Computed values

formula  symmetry  system  measured  method  calculated band gap E<sub>g</sub> [eV]
SnRbP  R3m  on the lattice of KSnP  -  DD-RSH-CAM  1.38
Al<sub>2</sub>PtNi  I-4m2  -  -  r²SCAN+rVV10  0.00
Cu<sub>2</sub>Si  Immm  -  -  HISS  0.00
TeSe<sub>3</sub>O<sub>12</sub>  P2  -  -  RS-DDH+SOC  3.37
In2Ga2As3Sb  Amm2  -  -  OFR2  0.00
10H-ZnS  P63mc  -  ZnS (β (cubic)): band gap = 3.6 eV (direct)  TASK  3.88
In<sub>2</sub>YNaCl<sub>6</sub>  R3  on the lattice of NaScIn2Cl6  -  evGW@r²SCAN  6.20
ordered HgS<sub>0.8</sub>Se<sub>0.2</sub>  I4/mmm  -  -  DFT-LDA  0.00
ZnHgO2  C2/c  -4.5% biaxial strain in the (001) plane  -  hybrid DFT (HSE06)  2.28
PbSi<sub>5</sub>C<sub>4</sub>Ge<sub>2</sub>  P3m1  -  -  LAK  0.00
CuAu-I Ga<sub>0.5</sub>Al<sub>0.5</sub>As  -  -1.5% biaxial strain in the (100) plane  -  DD-r²SCANH  1.76
AgYGe  P6<sub>3</sub>mc  -  -  HSEsol  0.00
LaScGeO5  C2/c  -  -  hybrid DFT (HSE06)  5.68
NiC<sub>2</sub>N<sub>2</sub>S<sub>2</sub>  C2/m  -  band gap = 2.5 eV (powder, diffuse reflectance)  BEEF-vdW  0.70
Ga<sub>5</sub>InAs<sub>6</sub>  P31m  -1.5% uniaxial strain along [11-20]  -  DFT-LDA  0.00
YNaSeTe  I2<sub>1</sub>2<sub>1</sub>2<sub>1</sub>  -1.6% biaxial strain in the (001) plane  -  HSEsol  3.15